First-principles data

Formula, Space group, Case, Functional, Result, measured
body-centered tetragonal In, -, uniaxially strained by +1.2% along [100], PBE+D3, "electronic density of states near the Fermi level (within about 0.2 eV) 0.454 states/eV per atom; average Fermi velocity 14.65 10⁵ m/s; intraband plasma frequency ω_p (isotropic average) 10.43 eV; bulk resistivity × MFP, directional mean 7.143 10⁻¹⁶ Ω m²", unstrained In (I4/mmm): plasma energy = 10.9 eV (unrestricted Drude plus two-Lorentz fit)
cubic scandium lead carbide (Sc3PbC), Pm-3m, -, MS2, electronic density of states near the Fermi level (within about 0.2 eV) 0.511 states/eV per atom, -
cubic La-Ag compound LaAg, Pm-3m, using the ScAg cell parameters, PBEsol, "electronic density of states near the Fermi level (within about 0.2 eV) 0.981 states/eV per atom; average Fermi velocity 5.887 10⁵ m/s; intraband plasma frequency ω_p (isotropic average) 7.438 eV; bulk resistivity × MFP, directional mean 6.137 10⁻¹⁶ Ω m²", -
trigonal Hf2TaC2N, P3m1, -, LDA, electronic density of states near the Fermi level (within about 0.2 eV) 0.272 states/eV per atom, -
orthorhombic W-Co-Ni compound W2CoNi, Pmmm, -, revPBE, electronic density of states near the Fermi level (within about 0.2 eV) 0.668 states/eV per atom; average Fermi velocity 3.935 10⁵ m/s, -
rock-salt LaP, Fm-3m, pressure: 2 GPa, LDA, electronic density of states near the Fermi level (within about 0.2 eV) 0.145 states/eV per atom, -
hexagonal Ru-Al compound RuAl, P-6m2, using the RuCu cell parameters, r2SCAN, "electronic density of states near the Fermi level (within about 0.2 eV) 0.715 states/eV per atom; average Fermi velocity 5.678 10⁵ m/s; intraband plasma frequency ω_p (isotropic average) 8.398 eV; intraband plasma energy for polarisation parallel to the basal plane 6.354 eV; free-carrier plasma energy in the c direction 11.44 eV; bulk resistivity × MFP, directional mean 5.804 10⁻¹⁶ Ω m²", -
gamma-MoC, -, -, LDA, electronic density of states near the Fermi level (within about 0.2 eV) 0.207 states/eV per atom; average Fermi velocity 5.840 10⁵ m/s, -